Simulation summary

Ag2NiSn in P4/nmm, #129, under biaxial strain of -1.5% in the (001) plane by PBEsol -> density of states within about 0.2 eV of the Fermi level 0.475 states/eV per atom, mean in-plane stress, positive in tension -1.104 GPa
triiron aluminide (Fe3Al) in Fm-3m, #225, at a pressure of 10 GPa by LDA -> volume 11 Å³/atom
tetragonal perovskite strontium tin oxide by HSE06 -> theoretical band gap 3.4 eV [lab value: SrSnO3 (Pnma): band gap 4.16 eV]
K2LiMnF6 in Fm-3m, #225 by PBEsol -> density of states within about 0.2 eV of the Fermi level 0.440 states/eV per atom, spin polarisation near the Fermi level 100 %, largest spin moment on one atom 3.634 μB
NbMoN2 in P63/mmc, +2.4% uniaxial strain along [0001], other dimensions held by MACE-MPA-0 (machine-learned potential) -> energy relative to the unstrained cell 15.91 meV/atom, uniaxial stress, positive in tension 19.98 GPa
Si3C5 in P-43m, #215, under biaxial strain of -0.75% in the (001) plane by WC -> lowest optical phonon at the zone centre (negative if imaginary) 376.6 cm⁻¹
SrBaTi2O6 in P4/mmm, #123, +2% equibiaxial strain in (001), other strain components zero by PBE0 -> theoretical smallest direct gap 4.159 eV [lab value: SrBaTi2O6 (alloy, Pm-3m): smallest direct gap 3.96 eV (film, optical transmittance)]
Hf3ZrO8 in P-42m, #111, ε_[001] = +2%, uniaxial by revPBE -> theoretical band gap 4.6 eV
CdHg2Zn3O6 in Cm by LDA -> theoretical band gap 0.0 eV
SiSn in Pm-3m, #221 by rSCAN -> mean Fermi velocity 14.38 10⁵ m/s
SnSi3O8 in Immm, #71, under biaxial strain of +3% in the (010) plane by PBEsol (remark: without LO-TO splitting) -> highest zone-center phonon 849 cm-1
M'-type dysprosium orthotantalate, ε_[010] = -1%, uniaxial by CHGNet 0.3.0 (machine-learned potential) (remark: not the ground state) -> volume 13 Å³/atom [lab value: unstrained DyTaO4 (P2/c): volume 12.36 Å³/atom (diffraction)]
Ga6SeS5 in Cm, #8 by PBE+D3 -> electron effective mass 0.17 m_e
K2GeAs2 in Ibam, #72, under biaxial strain of +3% in the (001) plane by HSE06@PBE -> theoretical band gap 1.5 eV
VPtSi in F-43m, on the lattice of VCoSi by PBEsol -> mean distance to the nearest neighbour 2.322 Å, mean distance from the Pt site to its 8 nearest neighbours 2.322 Å
CoCu3Al3 in Imm2, +1.5% biaxial strain in the (100) plane by MACE-MPA-0 (machine-learned potential) -> volume 13 Å³/atom
VSnSe3S, free-standing 2D crystal, -0.8% in-plane biaxial strain by PBEsol -> mean distance to the nearest neighbour 2.446 Å, height between the outermost atoms 3.109 Å, shortest distance from S to its first shell of neighbours 2.282 Å, longest distance from S to its first shell of neighbours 2.282 Å
NaScO2 in I41/amd by PBE -> theoretical smallest direct gap 3.489 eV
La3Rh2 in R-3, #148 by PBEsol -> volume 25 Å³/atom
BeAl in P-6m2, #187, at a pressure of 8 GPa by PBE -> volume 12 Å³/atom
Ag2PbGeS4 in Aem2 by PBEsol -> density of states within about 0.4 eV of the Fermi level 0.125 states/eV per atom, energy relative to the I-4 order 61.18 meV/atom
wurtzite MgTe in P63mc, +3% biaxial strain in the (10-10) plane, other dimensions held by GW (G0W0 from PBEsol) -> theoretical smallest direct gap 3.136 eV [lab value: unstrained MgTe (β, wurtzite, P63mc): band gap 3.49 eV (direct)]
Ba2ZrS4 in I4/mmm, +1% biaxial strain in the (001) plane by PBEsol -> energy relative to the unstrained cell 2.135 meV/atom, mean in-plane stress, positive in tension 1.275 GPa
alpha-elemental iron by PBEsol -> elastic constant C12 170.7 GPa, elastic constant C44 133.0 GPa, largest spin moment on one atom 2.123 μB, Poisson's ratio (Hill average) 0.294, longitudinal speed of sound in a polycrystal 6.529 km/s, transverse speed of sound in a polycrystal 3.529 km/s [lab value: C12 141 GPa (α, single crystal), C44 116 GPa (α (ferrite), single crystal), ordered moment 2.2 μB (for Fe, neutron scattering), Poisson's ratio 0.29 (Armco iron), longitudinal speed of sound 5.85 km/s (polycrystal, 293 K), transverse speed of sound 3240 m/s, or 3.24 km/s (293 K)]
TiTaNb4N6 in P3m1, #156 by PBEsol -> density of states within about 0.4 eV of the Fermi level 0.289 states/eV per atom
TiMoRu2 in P4/mmm, #123, ε_[001] = +2%, uniaxial by PBE -> volume 15 Å³/atom
Cd3Zn3S5Se in Pmm2, #25 by PBEsol (remark: doubtful) -> density of states within about 0.4 eV of the Fermi level 0.117 states/eV per atom
HfAu2 in I4/mmm, #139 by revPBE -> density of states within about 0.2 eV of the Fermi level 0.547 states/eV per atom, mean Fermi velocity 3.123 10⁵ m/s
cubic barium metatitanate in Pm-3m, #221, -3.6% axial strain along [111] at fixed cross-section by GW (G0W0 from PBE) -> theoretical smallest direct gap 3.004 eV [lab value: unstrained BaTiO3 (Pm-3m): band gap 3.41 eV (thermal gap from high-temperature equilibrium conductivity (above 600 C), conductivity minimum vs PO2)]
RuNi2Ga in Fm-3m, #225 by PBE -> density 9.517 g/cm³, mean distance to the nearest neighbour 2.537 Å, lattice constant a 5.859 Å, mean distance from the Ga site to its 8 nearest neighbours 2.537 Å
TiReS2Se2 in P-6m2, on the lattice of WReS2Se2 by r2SCAN+rVV10 -> magnetic moment 0.1 μB/atom
CoNiO2 in P2/m, #10, under biaxial strain of +1.6% in the (100) plane by PBE -> longest distance from Co to its first shell of neighbours 2.161 Å, strain normal to the (100) plane -1.584 %